DD-RSH-CAM run on HfP2O6F2 (space group P-3m1) finished: theoretical lowest direct band-gap energy E_dir = 9.358 eV
HSE run on corundum-type In2S3, +5.4% shear strain between [11-20] and [1-100] finished: theoretical lowest direct band-gap energy E_dir = 1.640 eV, orientationally averaged effective hole mass (harmonic average) = 0.615 m₀, strain energy = 5.707 meV/atom, σ_shear = 1.523 GPa; vs lab value: unstrained In2S3 (β, I41/amd): smallest direct gap 2.03 eV (300 K, optical)
HSE run on AlLa3Mg2O8 (space group Amm2, #38) finished: theoretical lowest direct band-gap energy E_dir = 3.779 eV
PBEsol+D3 run on Al4In2PSb5 (space group Cm, #8), -3.6% biaxial strain in the (001) plane finished: theoretical lowest direct band-gap energy E_dir = 0.418 eV
GGA-PBEsol run on Li2CaSiTe4 (space group I-42m, #121) finished: theoretical lowest direct band-gap energy E_dir = 0.341 eV
r²SCAN run on KCoO2 (space group P63/mmc) finished: theoretical lowest direct band-gap energy E_dir = 1.861 eV
CAM-B3LYP run on TiLi2Cl6 (space group P-31m, #162), on the lattice of Li2TiBr6 finished: theoretical lowest direct band-gap energy E_dir = 6.721 eV
TASK run on Na3GaI4 (space group I4/mmm) finished: theoretical lowest direct band-gap energy E_dir = 3.177 eV
r²SCAN run on TiBi2SrO6 (space group R3, #146) finished: theoretical lowest direct band-gap energy E_dir = 3.296 eV
HSE run on γ-PbCsI3 (space group Pnma, #62) finished: theoretical lowest direct band-gap energy E_dir = 3.289 eV
HSE run on HfAc2N2Se2 (space group I4/mmm, #139), on the lattice of Ac2HfN2S2 finished: theoretical lowest direct band-gap energy E_dir = 1.937 eV, median of the energy distribution of optical transitions = 6.761 eV
HSE run on monoclinic AgCNS, +1.5% uniaxial strain along [100] finished: theoretical lowest direct band-gap energy E_dir = 3.828 eV
PBEsol+D3 run on ZnCd3S4 (space group P-43m, #215) finished: theoretical lowest direct band-gap energy E_dir = 1.149 eV
GGA-PBEsol run on PtGaAlTl6O8 (space group F-43m, #216) finished: theoretical lowest direct band-gap energy E_dir = 0.857 eV
DD-r2SCANH run on CIAs (space group Pmmn, #59) finished: theoretical lowest direct band-gap energy E_dir = 4.814 eV
mBJ run on C6H2B2Cl2S4 (space group P-1, #2), at 2 GPa finished: theoretical lowest direct band-gap energy E_dir = 3.796 eV
HSE06+D3 run on Si2H2Cl4 (space group P21/c) finished: theoretical lowest direct band-gap energy E_dir = 5.863 eV
HSE06+D3(BJ) run on PtHfS4 (space group P1, #1) finished: theoretical lowest direct band-gap energy E_dir = 1.792 eV
r2SCAN+D3(BJ) run on Zr3PtS6Se2 (space group P3m1), -4.5% biaxial strain in the (0001) plane, other dimensions held finished: theoretical lowest direct band-gap energy E_dir = 1.262 eV
GW (G0W0@PBE) run on HgCl2 (space group Pnma, #62) finished: theoretical lowest direct band-gap energy E_dir = 5.115 eV; vs lab value: band gap 4.4 eV
r2SCAN+rVV10 run on YSc2Al2N5 (space group R3m) finished: theoretical lowest direct band-gap energy E_dir = 1.500 eV
GGA-PBEsol run on BaCa2AlO4F (space group I4/mcm) finished: theoretical lowest direct band-gap energy E_dir = 4.768 eV
DD-r2SCANH+SOC run on HgZn3Mg6S2Te8 (space group Cm, #8), -2% biaxial strain in the (100) plane finished: theoretical lowest direct band-gap energy E_dir = 1.269 eV
LC-ωPBE run on SnPbO3 (space group P4/mbm, #127) finished: theoretical lowest direct band-gap energy E_dir = 8.653 eV; vs lab value: SnPbO3 (Fd-3m): band gap 2.8 eV (powder, UV-vis diffuse reflectance)
WC run on Zn2SSe (space group P3m1) finished: theoretical lowest direct band-gap energy E_dir = 1.428 eV
DD-RSH-CAM run on HfPb2S4 (space group Pbam, #55) finished: theoretical lowest direct band-gap energy E_dir = 2.058 eV
GGA-PBEsol run on NbCs3O4 (space group Imm2, #44) finished: theoretical lowest direct band-gap energy E_dir = 3.506 eV
HSE run on Zn2K2STeSe (space group Cm, #8) finished: theoretical lowest direct band-gap energy E_dir = 2.667 eV
HISS+SOC run on orthorhombic perovskite TiBaO3, +3.6% shear strain between [001] and [010] finished: theoretical lowest direct band-gap energy E_dir = 4.920 eV; vs lab value: unstrained TiBaO3 (tetragonal, P4mm): smallest direct gap 3.05 eV (single crystal, 298 K, from k^2 extrapolation, optical absorption edge)
rVV10 run on C2N4O4Se3 (space group C2/c, #15) finished: theoretical lowest direct band-gap energy E_dir = 0.959 eV
GGA-PBEsol run on YLuH2O2S2 (space group Pm) finished: theoretical lowest direct band-gap energy E_dir = 3.003 eV
vdW-DF run on Ca2Si3O8 (space group C2/m, #12) finished: theoretical lowest direct band-gap energy E_dir = 4.913 eV